{"compound": "rhombohedral ZnMnTi2O6", "space_group": "R3", "system": "start: HSE06", "method": "spin-polarised G0W0 from HSE06", "margin from the conduction edge up to the lowest empty d level by G0W0 from HSE06 [eV]": 0.00}
{"compound": "BaZnGeSe4", "space_group": "Ama2", "method": "r2SCAN", "volume [Å³/atom]": 29.3}
{"compound": "tetragonal TiMo4", "space_group": "I4/m", "method": "r2SCAN", "density [g/cm³]": 9.19, "energy above competing phases [meV/atom]": 18, "cohesive energy [eV/atom]": 5.56, "states at Fermi level [per eV per atom]": 0.59}
{"compound": "SnNb5Se8", "space_group": "C2/m", "method": "r2SCAN", "root-mean-square Fermi velocity [10⁵ m/s]": 2.63, "plasma frequency along a [eV]": 1.14, "plasma frequency along b [eV]": 2.53, "plasma frequency along c [eV]": 1.15}
{"compound": "monoclinic NaYO2", "space_group": "C2/c", "method": "r2SCAN", "volume [Å³/atom]": 13.6, "experimental value": "volume 13.62 Å³/atom (diffraction)"}
{"compound": "trigonal InSiO3", "space_group": "P-31m", "method": "evGW0 from r²SCAN", "least direct gap by evGW0 [eV]": 4.57}
{"compound": "defect chalcopyrite ZnGa2S4", "method": "HSE06", "least vertical distance from the electrons' band to the next, near its edge, in HSE06, up to 5 eV [eV]": 0.69}
{"compound": "triclinic CaGd4O7", "space_group": "P-1", "method": "HSE06", "calculated least direct gap [eV]": 5.33, "calculated band gap with spin-orbit coupling [eV]": 5.28}
{"compound": "Nb5Si3B", "space_group": "P63/mcm", "method": "r2SCAN", "resistivity at 300 K of a square wire 8 nm wide in r2SCAN, with any correction for spin-orbit coupling [μΩ cm]": 51.2, "Drude lifetime of the electrons at 300 K in r2SCAN, with any correction for spin-orbit coupling [fs]": 9.7, "phonon-limited resistivity at 77 K by Ziman's formula in r2SCAN, with any correction for spin-orbit coupling [μΩ cm]": 4.22, "plasma energy in r2SCAN, with any correction for spin-orbit coupling [eV]": 3.56, "rise of the phonon-limited resistivity with temperature at 300 K in r2SCAN, with any correction for spin-orbit coupling [% per K]": 0.401, "ratio of the highest to the lowest resistivity by direction": 1.23}
{"compound": "orthorhombic Y2Ir2Zn", "space_group": "Immm", "method": "r2SCAN", "bulk modulus [GPa]": 129}
{"compound": "Y3InN2", "space_group": "P63/mmc", "system": "(10-10) surface", "method": "r2SCAN", "surface energy [J/m2]": 1.08}
{"compound": "rhombohedral Na8Si7O18", "space_group": "R-3c", "method": "r2SCAN", "magnetic moment [μB/atom]": 0.00}